DFT results

At the r2SCAN+rVV10 level, rhombohedral Sn₃Te₄ (R-3m, No. 166) shows a ΔE for the lowest-energy site swap of two unlike atoms of 1.15 eV.
According to r2SCAN+rVV10, orthorhombic HgRb₂Se₂(110) (Pbam, No. 55) has a surface energy σ of 0.26 J/m^2.
According to r2SCAN+rVV10, orthorhombic MoRb₂Se₄ (Pnma, No. 62) has a formation enthalpy of -0.98 eV per atom.
According to r2SCAN, spinel Zr₂CuS₄ has a net spin moment of 0.00 μ_B/atom.
At the HSEsol level, tetragonal Mg₁₆Te₈SeS₇ (I-4, No. 82) shows a net spin moment of 0.00 μ_B/atom.
At the r2SCAN level, tetragonal Cu₉CaSi₂(110) (I4₁/amd, No. 141) shows a surface energy σ of 1.39 J/m^2.
According to HSE06+D3, tetragonal SnIn₂HgP₄ (I-42m, No. 121) has a net spin moment of 0.00 μ_B/atom.
According to HSE06, Gd(OH)2Cl (P21/m) has a calculated E_gap of 6.37 eV.
According to r2SCAN, monoclinic In₃Au₂La(20-1) (C2/m, No. 12) (remark: perhaps lowered by a distortion) has a surface energy σ of 0.85 J/m^2.
According to r2SCAN, Hf3Te4 (P63/m) has a bulk modulus of 53 GPa.
According to r2SCAN, Cu5Au4 (I4/mmm) has a formation enthalpy of -0.04 eV per atom.
When AlCuS2 (I-42d) is measured, the band gap is 3.6 eV (chalcopyrite). According to HSE06, chalcopyrite AlCuS₂ has a calculated direct band gap of 3.17 eV.
According to r2SCAN, against HSE06's band edges, V_O in calcium ferrite-type Al₂CaO₄ (Pnma, No. 62) has a depth of the V_O donor level below the conduction band edge of 2.47 eV and a min(ET − EV, EC − ET) for the deepest defect level of 3.17 eV.
According to r2SCAN, cubic CrV (Pm-3m, No. 221) has a mass density of 6.70 g/cm3, a decomposition energy (negative if stable) of 29 meV atom⁻¹, a cohesive energy of 4.05 eV per atom and a D(EF) of 0.96 per eV per atom.
At the HSE06+D3 level, trigonal Cd₂SeS (P3m1, No. 156) shows a formation enthalpy of -0.71 eV per atom.
At the r2SCAN level, triclinic CrTi₇C₁₆O₄₈ (P-1, No. 2) shows a mass density of 2.72 g/cm3, a decomposition energy (negative if stable) of 57 meV atom⁻¹ and a cohesive energy of 6.00 eV per atom.
According to r2SCAN, Sc3IrAl3Si2 (P-62m) has a mass density of 5.03 g/cm3, a decomposition energy (negative if stable) of -49 meV atom⁻¹, a cohesive energy of 5.30 eV per atom and a D(EF) of 0.28 per eV per atom.
According to r2SCAN, Ti4CuAg (P4/mmm) has a formation enthalpy of -0.08 eV per atom.
When PbS (rocksalt, Fm-3m) is measured, the smallest direct gap is 0.41 eV (300 K, direct). According to G₀W₀@r2SCAN, orthorhombic PbS (Cmcm, No. 63) (start: r²SCAN) has a lowest direct r2SCAN+G0W0 bandgap of 1.69 eV and a smallest vertical gap minus band gap by single-shot GW on r2SCAN orbitals of 0.00 eV.
According to r2SCAN, neutral V_Hf in orthorhombic TiHf₂O₆ (Pbcn, No. 60) has a vacancy-induced change in total magnetic moment of 0.00 μ_B.
As measured, PbO (P4/nmm) has a bulk modulus of 23.1 GPa (powder, high-pressure X-ray diffraction). At the r2SCAN level, tetragonal PbO (P4/nmm, No. 129) shows a bulk modulus of 24 GPa.
According to the study of a defect (r2SCAN, against HSE06's band edges), Niᵢ in hexagonal ZnS has a defect formation energy (DFE) with EF at the center of the band gap, under defect-favoring growth conditions of 2.04 eV and a midgap interstitial formation energy E_form relative to the elemental phase of 2.04 eV.
At the PBEsol level, Sr2HoBiO6 (P21/c) shows a mass density of 7.34 g/cm3.
According to r2SCAN, rhombohedral PtCaF₆(01-12) (R-3, No. 148) has a surface energy σ of 0.38 J/m^2.
At the r2SCAN level, the (001) surface of ScRuGa2 (P21/m) shows a surface energy σ of 1.20 J/m^2.
According to r2SCAN, Sc3Ni (Pnma) has a shear modulus of 26 GPa and a Young modulus of 70 GPa.
According to HSE06, Gd3BiMo6O24 (P1) has a calculated E_gap of 4.16 eV.
At the r2SCAN level, rhombohedral Sn₂Pd₅Mn₃ (R-3m, No. 166) shows a formation enthalpy of -0.52 eV per atom.
At the r2SCANh level, triclinic W₇CrSr₂₄O₄₈ (P-1, No. 2) shows a net spin moment of 0.00 μ_B/atom.
In experiments on BiAgS2 (alloy, Fm-3m), the band gap is 0.98 eV (295 K, UV-Vis-NIR absorption). At the HSE06 level, rhombohedral BiAgS₂ (R-3m, No. 166) shows a calculated E_gap of 1.05 eV.
According to r2SCAN, orthorhombic Pt₂YSi(110) (Pnma, No. 62) has an electron work function of 4.09 eV.
At the r2SCAN+U level, triclinic Mn₃TeO₈ (P1, No. 1) shows an OH adsorption free energy of 1.73 eV, an OER overpotential of 0.93 V, a free energy change from *OH to *O of 2.16 eV and an absolute deviation of the OH* → O* reaction free energy from 1.6 eV of 0.56 eV.